Simulation summary

C2HfSi (P-4m2, #115), boron-on-carbon substitution, 1 in 16 / DFT-PBEsol / total spin magnetic moment of the cell 0.915 μ_B / largest on-site spin moment 0.243 μ_B
Mn-Fe-Co-Ni compound MnFeCo20Ni2 (Amm2, #38) / HSEsol / electronic density of states near the Fermi level (within about 0.4 eV) 0.353 states/eV per atom / DOS spin polarization near E_F -44.18 % / largest on-site spin moment 3.561 μ_B
CHfNTi (P4mm, #99), phosphorus-on-carbon substitution (site 1 of 3), 1 in 12 / r2SCAN-L (remark: doubtful: it includes the strain energy of another functional's geometry) / substitution energy 2.6 eV
Zn-Ga-Bi compound ZnGaBi (F-43m, #216), neutral zinc-on-bismuth antisite defect, 24-atom cell / DFT-r2SCAN / mean radial displacement of the defect's first coordination shell (positive outward) -0.275 Å / greatest distance moved by any host atom 0.275 Å
gamma-CuTi-type AgTi, vanadium-on-titanium substitution, 1 in 16 / DFT-HSE06 / electronic density of states near the Fermi level (within about 0.4 eV) 0.384 states/eV per atom
Mo3S6Se2Ti (Pmm2, #25), neutral sulfur-on-selenium antisite defect, 24-atom cell / DFT-r2SCAN / electronic density of states near the Fermi level (within about 0.4 eV) 0.316 states/eV per atom
Hf-Cu-Ga compound Hf2Cu2Ga (P4/mbm, #127), (100) surface, 13.0 Å film / DFT-PBEsol / vacuum work function 3.7 eV
CsCl-type AlFe / DFT (LDA) / electronic density of states near the Fermi level (within about 0.4 eV) 1.233 states/eV per atom / DOS spin polarization near E_F -47.89 % / largest on-site spin moment 0.658 μ_B [experimental value: ordered moment 0 μB (for Fe)]
vacancy-ordered double perovskite Cl6Cs2Te(111) surface (Fm-3m, #225), 12.0 Å film / PBE0@PBE / calculated VBM–CBM gap 4.2 eV [experimental value: bulk Cl6Cs2Te (Fm-3m): optical gap 2.51 eV (powder, optical absorption edge)]
VMo3N4 (vanadium molybdenum nitride) (P-6m2, #187) / PET-OMAD-S (machine-learned potential) / G_VRH 154.9 GPa / Young's modulus E in the Hill approximation 401.2 GPa / C11 515.9 GPa / C12 190.8 GPa / C13 230.6 GPa / C33 624.2 GPa
CaP4 (calcium phosphide) (P21/c, #14), (010) surface, 7.7 Å film / BLYP / EA 3.3 eV
Ba3RuFe2O9 (barium ruthenium iron oxide) (P-3m1, #164), rhenium-on-iron substitution, 1 in 4 / DFT-r2SCAN / electronic density of states near the Fermi level (within about 0.4 eV) 0.190 states/eV per atom / DOS spin polarization near E_F -62.50 % / total spin magnetic moment of the cell 19 μ_B / largest on-site spin moment 3.967 μ_B
Pd-Sn compound Pd2Sn (P-62m, #189), lead-on-tin substitution (11-fold site), 16.7% Pb / HISS / electronic density of states near the Fermi level (within about 0.4 eV) 0.214 states/eV per atom
Ti-Cu-Al compound TiCu2Al (P2/m, #10), neutral copper vacancy (next to 4 Al, 6 Cu and 2 Ti), 36-atom cell / DFT-HSE06 / electronic density of states near the Fermi level (within about 0.4 eV) 0.540 states/eV per atom
GeSc3Te2(001) surface (Fddd, #70), 18.0 Å film / DFT-PBEsol / electronic density of states near the Fermi level (within about 0.2 eV) 0.458 states/eV per atom
Sc-Au-In compound ScAuIn (P63/mmc, #194) / r2SCAN+D3(BJ)-ATM / electronic density of states near the Fermi level (within about 0.2 eV) 0.467 states/eV per atom